According to HSE06 hybrid DFT, SrScAg2 in P4/mmm, tetragonal has a theoretical bandgap energy of 0.00 eV.
At the M06-SX level, HgBr in I4/mmm, tetragonal (with the lattice vectors of HgCl) shows a theoretical bandgap energy of 3.02 eV.
According to HSE06 hybrid DFT, Lu2S in P63mc has a theoretical bandgap energy of 0.00 eV.
At the DD-r2SCANH level, Cs2CaZn2Se3S in Cm, monoclinic shows a theoretical bandgap energy of 3.78 eV.
According to LAK, CoSiP2 in C2 has a theoretical bandgap energy of 0.00 eV.
According to LDA (VWN), CTi2 in P-3m1, trigonal has a theoretical bandgap energy of 0.00 eV.
At the r2SCAN0 level, HfZrN2O in I4mm, tetragonal (pressure: 12 GPa) shows a theoretical bandgap energy of 4.02 eV.
According to vdW-DF-cx, Sn3PtS6Se2 in P3m1, trigonal (+2.4% [11-20] uniaxial strain, lateral dimensions fixed) (remark: doubtful: the gap is so narrow that the bands may be crossed or inverted) has a theoretical bandgap energy of 0.10 eV.
According to r2SCAN meta-GGA, CuHg2AlSe4 in I-4, tetragonal (with the lattice vectors of CuHg2AlS4) has a theoretical bandgap energy of 0.62 eV.
In the lab, unstrained PbO (litharge (α, tetragonal), P4/nmm) shows a band gap of 1.9 eV. At the rev-vdW-DF2 level, α-PbO (-1.5% uniaxial deformation along [001]) shows a theoretical bandgap energy of 1.28 eV.
According to HSE06 hybrid DFT, Rb4Ta3NbO12 in Im-3m, cubic (with the lattice vectors of K4Ta3NbO12) has a theoretical bandgap energy of 3.31 eV.
In experiments on unstrained TiTe2 (P-3m1), the band gap is 0 eV (metallic, no gap). At the HSE06+D3(BJ) level, 1T-TiTe2 in P-3m1, trigonal (under +3% shear between [1-100] and [11-20]) shows a theoretical bandgap energy of 0.00 eV.
According to SCAN, L12 AlCu3 (pressure: 3 GPa) has a theoretical bandgap energy of 0.00 eV.
At the r2SCAN+D3(BJ) level, Y2Ir2In in Immm shows a theoretical bandgap energy of 0.00 eV.
As measured, InP (P63mc) has a band gap of 1.42 eV (nanostructure, 300 K, photoluminescence). According to B3PW91, wurtzite InP in P63mc has a theoretical bandgap energy of 1.64 eV.
According to DD-r2SCANH+SOC, Hf2Sn3S10 in P-3m1, trigonal (under +5.4% shear between [11-20] and [0001]) has a theoretical bandgap energy of 2.15 eV.
At the RS-DDH level, In2Se2BrI in Cm, monoclinic shows a theoretical bandgap energy of 2.83 eV.
At the ωB97X level, SnGe2Si3N8 in R-3m shows a theoretical bandgap energy of 8.30 eV.
According to BEEF-vdW, PdNi2Ge4 in R-3m, rhombohedral has a theoretical bandgap energy of 0.00 eV.
According to TASK, GaAl3P3Sb in P3m1 has a theoretical bandgap energy of 0.70 eV.
At the r2SCAN meta-GGA level, Zn2SnSiAs4 in I-4, tetragonal shows a theoretical bandgap energy of 0.98 eV.
At the GLLB-SC level, MgB2GeN4 in I-42m, tetragonal (+2.4% uniaxial deformation along [100]) shows a theoretical bandgap energy of 5.38 eV.
At the HSE06 hybrid DFT level, Ni2Te in Cmcm, orthorhombic shows a theoretical bandgap energy of 0.00 eV.
In experiments on BeO (wurtzite, P63mc), the band gap is 10.6 eV. At the HISS level, zinc blende BeO shows a theoretical bandgap energy of 9.74 eV.
According to DD-r2SCANH, Al6P5As in C222, orthorhombic (+2.4% uniaxial deformation along [010]) has a theoretical bandgap energy of 2.31 eV.
According to HSE06 hybrid DFT, Au2AgIn2Sn in P-4m2, tetragonal (-0.75% equibiaxial strain in (001)) has a theoretical bandgap energy of 0.00 eV.
At the r2SCAN+rVV10 level, Cu2In in C2/c, monoclinic shows a theoretical bandgap energy of 0.00 eV.
According to HSEsol, Y2GeS in R-3m, rhombohedral has a theoretical bandgap energy of 0.00 eV.
According to r2SCAN meta-GGA, RbKZnSn in P21/m, monoclinic has a theoretical bandgap energy of 0.51 eV.
At the revM06 level, AgZnPO4 in I-4, tetragonal (-0.8% equibiaxial strain in (001)) shows a theoretical bandgap energy of 5.81 eV.
According to r2SCAN meta-GGA, Cu2Al3 in P-3m1, trigonal (under +1.2% shear between [11-20] and [0001]) has a theoretical bandgap energy of 0.00 eV.
At the optB88-vdW level, Mg3Y3IrSi2 in P-62m, hexagonal shows a theoretical bandgap energy of 0.00 eV.